Simulation summary

Measurements on unstrained BiFeO3 (R3c) find a density of 8.37 g/cm³. r²SCAN+rVV10 predicts that tetragonal BiFeO3 (space group No. 99) ([100] axis strained uniaxially by +1.5%) has a cell length c of 4.662 Å, a mass density of 7.999 g cm⁻³, a mean nearest-neighbor separation of 1.984 Å, a shortest center-to-vertex distance in the Fe coordination polyhedron of 1.833 Å, a longest Fe–neighbour distance in the first coordination sphere of 1.988 Å and an average strain perpendicular to the loading direction of -0.573 %.

DFT (PBEsol) predicts that trigonal CdSe (space group No. 152) has a cell length c of 9.765 Å and a mean bond length between the Se site and its 4 nearest neighbours of 2.663 Å.

HSE06+D3 gives rhombohedral As2O3 (space group No. 160) ([1-100] axis strained uniaxially by -2%) (remark: doubtful: two programs disagree under rVV10) a cell length c of 11.45 Å.

r²SCAN+rVV10 predicts that monoclinic Pb2HgO2Cl2 (space group No. 12) ((010) biaxial strain, ε = +1.2%) (remark: doubtful: two programs disagree under rev-vdW-DF2) has a cell length c of 7.922 Å, a shortest center-to-vertex distance in the Hg coordination polyhedron of 2.058 Å and a longest Hg–neighbour distance in the first coordination sphere of 2.058 Å.

DFT (r2SCAN) gives tetragonal Sr4Sn3O10 (space group No. 139) ((100) biaxial strain, ε = +0.8%) a cell length c of 29.07 Å, a mass density of 5.957 g cm⁻³, a mean nearest-neighbor separation of 2.184 Å, a shortest center-to-vertex distance in the O coordination polyhedron of 2.026 Å, a longest O–neighbour distance in the first coordination sphere of 2.063 Å and a strain along the (100) plane normal of -0.426 %.

As measured, unstrained TiAuAl (InNi2 type, P63/mmc) has a = 4.407, c = 5.829 Å (annealed at 500 C, quenched, X-ray powder diffraction). DFT (r2SCAN) gives hexagonal TiAuAl (space group No. 194) ((10-10) biaxial strain, ε = -0.75%) a cell length c of 5.711 Å, a mass density of 9.363 g cm⁻³, a mean nearest-neighbor separation of 2.648 Å, a shortest center-to-vertex distance in the Al coordination polyhedron of 2.544 Å, a longest Al–neighbour distance in the first coordination sphere of 2.938 Å and a strain along the (10-10) plane normal of 0.601 %.

Experiment gives unstrained La2Ni2In (tetragonal Mo2FeB2 type, P4/mbm) a = 7.645, c = 3.891 Å (single crystal, powder XRD). DFT (r2SCAN) predicts that tetragonal La2Ni2In (space group No. 127) ((100) biaxial strain, ε = +1.2%) has a cell length c of 3.915 Å, a mass density of 7.455 g cm⁻³, a mean nearest-neighbor separation of 2.785 Å, a shortest center-to-vertex distance in the La coordination polyhedron of 2.955 Å, a longest La–neighbour distance in the first coordination sphere of 3.026 Å and a strain along the (100) plane normal of -1.405 %.

hybrid DFT (HSE06) gives tetragonal RbAgC2 (space group No. 131) (remark: doubtful: two programs disagree under PBEsol) a cell length c of 8.166 Å.

HSE06+D3 gives rhombohedral C4Cl3CoO4Si (space group No. 146) ([11-20] axis strained uniaxially by +1.5%) a cell length c of 8.969 Å, a mass density of 1.945 g cm⁻³, a mean nearest-neighbor separation of 1.469 Å, a shortest center-to-vertex distance in the O coordination polyhedron of 1.135 Å, a longest O–neighbour distance in the first coordination sphere of 1.142 Å and an average strain perpendicular to the loading direction of -0.554 %.

DFT (PBEsol) predicts that tetragonal Fe5Co2Pt2Ni (space group No. 99) ((100) biaxial strain, ε = +1.2%) has a cell length c of 16.79 Å, a mass density of 11.60 g cm⁻³, a mean nearest-neighbor separation of 2.507 Å, a shortest center-to-vertex distance in the Ni coordination polyhedron of 2.476 Å, a longest Ni–neighbour distance in the first coordination sphere of 2.715 Å and a strain along the (100) plane normal of -0.981 %.

Measurements on unstrained NaBeAs (Ni2In type, P63/mmc) find a density of 3.16 g/cm³ (directly measured density). Measurements on unstrained NaBeAs (P63/mmc) find a = 3.82, c = 8.948 Å (single crystal, powder and single-crystal diffraction). DFT (r2SCAN) gives hexagonal NaBeAs (space group No. 194) ((10-10) biaxial strain, ε = +1%) a cell length c of 8.977 Å, a mass density of 3.117 g cm⁻³, a mean nearest-neighbor separation of 2.512 Å, a shortest center-to-vertex distance in the As coordination polyhedron of 2.201 Å, a longest As–neighbour distance in the first coordination sphere of 2.215 Å and a strain along the (10-10) plane normal of -0.258 %.

DFT (r2SCAN) gives hexagonal CaPdP (space group No. 194) ((10-10) biaxial strain, ε = -1%) a cell length c of 8.300 Å, a mass density of 4.985 g cm⁻³, a mean nearest-neighbor separation of 2.598 Å, a shortest center-to-vertex distance in the Ca coordination polyhedron of 3.116 Å, a longest Ca–neighbour distance in the first coordination sphere of 3.153 Å and a strain along the (10-10) plane normal of 0.738 %.

DFT (PBEsol) predicts that Co7Pd (space group P-6m2) (-0.5% biaxial strain in the (10-10) plane) has a cell length c of 4.017 Å, a mass density of 9.806 g cm⁻³, a mean nearest-neighbor separation of 2.451 Å, a shortest center-to-vertex distance in the Co coordination polyhedron of 2.413 Å, a longest Co–neighbour distance in the first coordination sphere of 2.616 Å and a strain along the (10-10) plane normal of 0.406 %.

DFT (r2SCAN) predicts that hexagonal Zr2PbP (space group No. 194) ((10-10) biaxial strain, ε = -1%) has a cell length c of 14.47 Å, a mass density of 8.034 g cm⁻³, a mean nearest-neighbor separation of 2.692 Å, a shortest center-to-vertex distance in the Pb coordination polyhedron of 3.092 Å, a longest Pb–neighbour distance in the first coordination sphere of 3.094 Å and a strain along the (10-10) plane normal of 1.497 %.

DFT (r2SCAN) gives Y2RuZnC (space group P4/mmm) (-2% biaxial strain in the (100) plane) a cell length c of 3.793 Å, a mass density of 6.446 g cm⁻³, a mean nearest-neighbor separation of 2.358 Å, a shortest center-to-vertex distance in the C coordination polyhedron of 1.896 Å, a longest C–neighbour distance in the first coordination sphere of 1.896 Å and a strain along the (100) plane normal of 0.693 %.

As measured, unstrained NaScS2 (α-NaFeO2 type, R-3m) has a = 3.751, c = 19.744 Å. DFT (PBEsol) predicts that rhombohedral NaScS2 (space group No. 166) ([11-20] axis strained uniaxially by +1.5%) has a cell length c of 19.57 Å, a mass density of 2.768 g cm⁻³, a mean nearest-neighbor separation of 2.638 Å, a shortest center-to-vertex distance in the Na coordination polyhedron of 2.837 Å, a longest Na–neighbour distance in the first coordination sphere of 2.849 Å and an average strain perpendicular to the loading direction of -0.361 %.

DFT (r2SCAN) predicts that monoclinic Pb2Cu2Cr2TeS5 (space group No. 6) (remark: doubtful: two programs disagree under PBEsol) has a cell length c of 8.525 Å.

hybrid DFT (HSE06) predicts that NaAgZnSnS4 (space group I-4) (+3% biaxial strain in the (100) plane) has a cell length c of 13.12 Å, a mass density of 3.787 g cm⁻³, a mean nearest-neighbor separation of 2.458 Å, a shortest center-to-vertex distance in the Zn coordination polyhedron of 2.379 Å, a longest Zn–neighbour distance in the first coordination sphere of 2.381 Å and a strain along the (100) plane normal of -4.503 %.

hybrid DFT (HSE06) predicts that LiAlSe2 (space group I-42d) (-0.8% uniaxial strain along [100]) has a cell length c of 10.81 Å, a mass density of 3.452 g cm⁻³, a mean nearest-neighbor separation of 2.432 Å, a shortest center-to-vertex distance in the Li coordination polyhedron of 2.549 Å, a longest Li–neighbour distance in the first coordination sphere of 2.551 Å and an average strain perpendicular to the loading direction of 0.267 %.

In experiments on unstrained USb2 (tetragonal, P4/nmm), a = 4.272, c = 8.759 Å and the density is 10.04 g/cm³. DFT (PBEsol) predicts that tetragonal USb2 (space group No. 129) ([100] axis strained uniaxially by +1%) has a cell length c of 8.499 Å, a mass density of 10.39 g cm⁻³, a mean nearest-neighbor separation of 3.052 Å, a shortest center-to-vertex distance in the Sb coordination polyhedron of 3.009 Å, a longest Sb–neighbour distance in the first coordination sphere of 3.212 Å and an average strain perpendicular to the loading direction of -0.411 %.

Experimentally, unstrained NaRhF6 (R-3) has a = 5.24, c = 14.62 Å (powder XRD). DFT (r2SCAN) predicts that rhombohedral NaRhF6 (space group No. 148) ((0001) biaxial strain, ε = +1%) has a cell length c of 14.55 Å, a mean nearest-neighbor separation of 1.922 Å, a shortest center-to-vertex distance in the Na coordination polyhedron of 2.268 Å, a longest Na–neighbour distance in the first coordination sphere of 2.268 Å and a strain along the (0001) plane normal of -0.760 %.

In experiments on unstrained LaAlO3 (perovskite, R-3c), a = 5.364, c = 13.129 Å (melt-synthesized, hexagonal axes, XRD). In experiments on unstrained LaAlO3 (rhombohedral perovskite, R-3c), the density is 6.51 g/cm³. hybrid DFT (HSE06) gives rhombohedral LaAlO3 (space group R-3c) (-1% biaxial strain in the (10-10) plane) a cell length c of 12.93 Å, a mass density of 6.655 g cm⁻³, a mean nearest-neighbor separation of 2.009 Å, a shortest center-to-vertex distance in the O coordination polyhedron of 1.885 Å, a longest O–neighbour distance in the first coordination sphere of 1.902 Å and a strain along the (10-10) plane normal of 0.592 %.

DFT (r2SCAN) gives rhombohedral Sc2AsSb (space group No. 166) ((10-10) biaxial strain, ε = +1.5%) a cell length c of 20.20 Å, a mass density of 5.091 g cm⁻³, a mean nearest-neighbor separation of 2.803 Å, a shortest center-to-vertex distance in the Sb coordination polyhedron of 2.933 Å, a longest Sb–neighbour distance in the first coordination sphere of 2.950 Å and a strain along the (10-10) plane normal of -1.122 %.

hybrid DFT (HSE06) predicts that tetragonal Sr2Sc2O5 (space group No. 123) ((100) biaxial strain, ε = -0.75%) has a cell length c of 7.793 Å, a mass density of 4.449 g cm⁻³, a mean nearest-neighbor separation of 2.171 Å, a shortest center-to-vertex distance in the Sc coordination polyhedron of 1.945 Å, a longest Sc–neighbour distance in the first coordination sphere of 2.070 Å and a strain along the (100) plane normal of 0.927 %.

DFT (r2SCAN) predicts that tetragonal KLaSn2O6 (space group No. 123) ([100] axis strained uniaxially by +1.2%) has a cell length c of 8.143 Å, a mass density of 6.282 g cm⁻³, a mean nearest-neighbor separation of 2.188 Å, a shortest center-to-vertex distance in the O coordination polyhedron of 2.004 Å, a longest O–neighbour distance in the first coordination sphere of 2.071 Å and an average strain perpendicular to the loading direction of -0.258 %.

DFT (PBEsol) predicts that trigonal Ge5SnS5Se (space group No. 156) ((10-10) biaxial strain, ε = -3%) has a cell length c of 18.75 Å.

DFT (r2SCAN) gives Ni5GaP (space group P4/mmm) (-0.8% biaxial strain in the (100) plane) a cell length c of 6.110 Å, a mass density of 8.379 g cm⁻³, a mean nearest-neighbor separation of 2.290 Å, a shortest center-to-vertex distance in the P coordination polyhedron of 2.198 Å, a longest P–neighbour distance in the first coordination sphere of 2.218 Å and a strain along the (100) plane normal of 0.777 %.

DFT (r2SCAN) predicts that trigonal KMnBiCl6 (space group No. 149) (FM) (remark: doubtful) has a cell length c of 6.721 Å.

DFT (r2SCAN) predicts that Bi2Si3O9 (space group P63/m) (-1.5% biaxial strain in the (10-10) plane) has a cell length c of 9.373 Å, a mass density of 5.707 g cm⁻³, a mean nearest-neighbor separation of 1.691 Å, a shortest center-to-vertex distance in the Bi coordination polyhedron of 2.148 Å, a longest Bi–neighbour distance in the first coordination sphere of 2.164 Å and a strain along the (10-10) plane normal of 0.671 %.

DFT (r2SCAN) predicts that orthorhombic In7AlSb8 (space group No. 25) ([001] axis strained uniaxially by -3%) has a cell length c of 12.49 Å.

DFT (r2SCAN) gives BaMgIn3 (space group I-4m2) (-1.5% uniaxial strain along [100]) a cell length c of 12.64 Å, a mass density of 5.753 g cm⁻³, a mean nearest-neighbor separation of 3.067 Å, a shortest center-to-vertex distance in the In coordination polyhedron of 2.877 Å and a longest In–neighbour distance in the first coordination sphere of 2.970 Å.

DFT (r2SCAN) gives tetragonal BaLaS2H (space group No. 129) (remark: doubtful) a cell length c of 14.47 Å.